Computed values

Calculations on rhombohedral Ni4MgS6 (R-3, rhombohedral) with GGA-PBEsol yield a lowest zone-center optical phonon frequency (negative if imaginary) of 125.3 cm-1. With r²SCAN+D4, we obtain for zinc blende indium arsenide (F-43m, cubic) (+1% biaxial strain in the (001) plane) an average volume per atom of 28.4 Å^3/atom. In the lab, unstrained InAs (F-43m) shows a volume of 27.79 Å³/atom (diffraction). With PBE+D3(BJ), we obtain for trigonal Ga3InTe2Se2 (P3m1, trigonal) (+1% uniaxial strain along [0001]) (remark: doubtful: the gap is so narrow that the bands may be crossed or inverted) a theoretical VBM–CBM gap of 0.13 eV. With r²SCAN, we obtain for WC-type niobium nitride an average volume per atom of 10.9 Å^3/atom. When it is measured, the volume is 10.44 Å³/atom (diffraction). With PET-MAD-S 1.6 (machine-learned potential), we obtain for a sheet of PbSnO2 (remark: without LO-TO splitting) a top zone-centre optical mode of 500 cm-1. Calculations on rhombohedral Sn2Cu3Ni3 (R3m, rhombohedral) with GGA-PBE yield a unit-cell parameter a of 4.263 angstrom, a c-axis lattice parameter of 20.99 angstrom, a density ρ of 9.112 g/cc and a mean nearest-neighbour (NN) spacing of 2.587 angstrom. With MACE-MPA-0 (machine-learned potential), we obtain for tetragonal NiCoW8Si2 (P422, tetragonal) (-4.5% biaxial strain in the (001) plane) an average volume per atom of 13.6 Å^3/atom. With B3LYP, we obtain for Si3Ge2Sn (P3m1) (+1% biaxial strain in the (0001) plane, other dimensions held) a theoretical E_g (direct) of 1.329 eV. Calculations on orthorhombic Al2Sc3N5 (Immm, orthorhombic) (-1% biaxial strain in the (001) plane) with PET-OMat-S (machine-learned potential) yield a strain energy of 3.207 meV atom⁻¹ and a mean in-plane stress (negative in compression) of -4.983 GPa. With GGA-PBE, we obtain for MnAu3B2C2 (P-6m2) (on the lattice of MnRh3B2C2) a density of electronic states g(E) within roughly 0.2 eV on either side of the Fermi level of 0.353 states/eV per atom, a near-E_F spin polarization of -27.41 % and a largest single-site spin moment (m_max) of 1.194 Bohr magnetons. With r²SCAN, we obtain for tetragonal GeSn4S2Te3 (I4mm, tetragonal) (at 1 GPa) a unit-cell parameter a of 4.301 angstrom, a c-axis lattice parameter of 30.51 angstrom, a density ρ of 5.852 g/cc and a mean nearest-neighbour (NN) spacing of 2.803 angstrom. Calculations on trigonal TiSiC2 (P3m1, trigonal) (-0.8% uniaxial strain along [11-20]) with GGA-PBEsol (remark: doubtful) yield an electron effective mass of 1.03 m0. With GGA-PBE, we obtain for orthorhombic InSc2YN4 (Pmm2, orthorhombic) (+1.6% biaxial strain in the (001) plane) a strain energy of 7.171 meV atom⁻¹ and a mean in-plane stress (negative in compression) of 5.915 GPa. Calculations on tetragonal copper(II) selenide (CuSe) (P4/nmm, tetragonal) (-0.75% uniaxial strain along [100]) with PBE+D3(BJ) yield an average volume per atom of 18.0 Å^3/atom. When unstrained CuSe (P63/mmc) is measured, the volume is 19.31 Å³/atom (diffraction). With GGA-PBEsol, we obtain for Te2V2O9 (Fdd2) (-1.5% biaxial strain in the (001) plane) an average volume per atom of 12.6 Å^3/atom. When unstrained Te2V2O9 (Fdd2) is measured, the volume is 13.21 Å³/atom (diffraction). With GGA-PBE, we obtain for monoclinic Bi4CoFeTb12 (Pm, monoclinic) an E_form of -0.44 eV atom⁻¹.